Al4BaO8Pb (Pm, monoclinic); r²SCAN; mean atomic volume: 14.5 Å³ per atom
Mo6N12Zn4Zr (P312, trigonal); r2SCANh; mean atomic volume: 10.3 Å³ per atom
NiTc7 (P-6m2, hexagonal); r²SCAN; mean atomic volume: 13.7 Å³ per atom
Hf4Ru7As6 (Im-3m); PBEsol; mean atomic volume: 15.4 Å³ per atom
Os2Si3 (Pbcn); r²SCAN; mean atomic volume: 14.0 Å³ per atom; vs measured: volume = 13.74 Å³/atom (diffraction)
Ba5FGe4H5Pd2Rh2 (I-4m2, tetragonal); PBEsol; mean atomic volume: 20.1 Å³ per atom
NbW3 (Immm); r²SCAN; mean atomic volume: 16.3 Å³ per atom
Ca3CoHf5O28Ti6Y (P1, triclinic); r2SCAN+rVV10; mean atomic volume: 11.3 Å³ per atom
tetragonal FOY; r2SCAN+U; mean atomic volume: 13.3 Å³ per atom; vs measured: FOY (R-3m): volume = 13.10 Å³/atom (diffraction)
Zn3Ru8Te19 (Cmc21); r2SCAN+rVV10; mean atomic volume: 22.9 Å³ per atom
GeLu4Mo3O14 (R3, rhombohedral); r2SCAN+U; mean atomic volume: 11.8 Å³ per atom
In2SbTe (P4/mmm, tetragonal); r²SCAN; mean atomic volume: 29.0 Å³ per atom
HgS3Zn2 (Imm2, orthorhombic); HSE06; mean atomic volume: 21.7 Å³ per atom
BeCu2Sr (R-3m, rhombohedral); r²SCAN; mean atomic volume: 18.8 Å³ per atom
ordered BeTe0.8Se0.2 (Imm2, orthorhombic); r2SCAN+rVV10; mean atomic volume: 21.3 Å³ per atom
InN6Pa3 (Cmc21, orthorhombic); r2SCANh; mean atomic volume: 14.4 Å³ per atom
Bi4CdO12Sr3 (P1, triclinic); HSE06; mean atomic volume: 15.1 Å³ per atom
AsCF7O (P1, triclinic); r2SCAN+rVV10; mean atomic volume: 12.6 Å³ per atom
C2TaW (P4/mmm, tetragonal); r²SCAN; mean atomic volume: 10.7 Å³ per atom
Au3BaBi4LaTh (Cc, monoclinic); r²SCAN; mean atomic volume: 28.9 Å³ per atom
pyrochlore Nd2O7Sn2; r²SCAN; mean atomic volume: 13.6 Å³ per atom
AuBiInPt (P21/m, monoclinic); r²SCAN; mean atomic volume: 22.8 Å³ per atom
CaB2O4 (C2/c); r²SCAN; mean atomic volume: 11.0 Å³ per atom; vs measured: CaB2O4 (Pccn): volume = 10.35 Å³/atom (diffraction)
Sr3CaHgSi (P21/m); r²SCAN; mean atomic volume: 34.0 Å³ per atom
BC2F13OSe (P1, triclinic); r2SCAN+D4; mean atomic volume: 14.4 Å³ per atom
NaS4Sc3 (R-3m, rhombohedral); r2SCAN+rVV10; mean atomic volume: 18.6 Å³ per atom
Li2O2Ti (P31m, trigonal); r²SCAN; mean atomic volume: 8.7 Å³ per atom
Al6YZr (P4/mmm, tetragonal); r²SCAN; mean atomic volume: 18.0 Å³ per atom
C4TaTi2V (P63/mmc, hexagonal); PBEsol; mean atomic volume: 9.8 Å³ per atom
FeI3O9 (P63, hexagonal); r2SCAN+U; mean atomic volume: 15.1 Å³ per atom
LaO5Tc (P4/nmm, tetragonal); r²SCAN; mean atomic volume: 17.6 Å³ per atom
AcBr2F (R3m); vdW-DF-cx; mean atomic volume: 28.9 Å³ per atom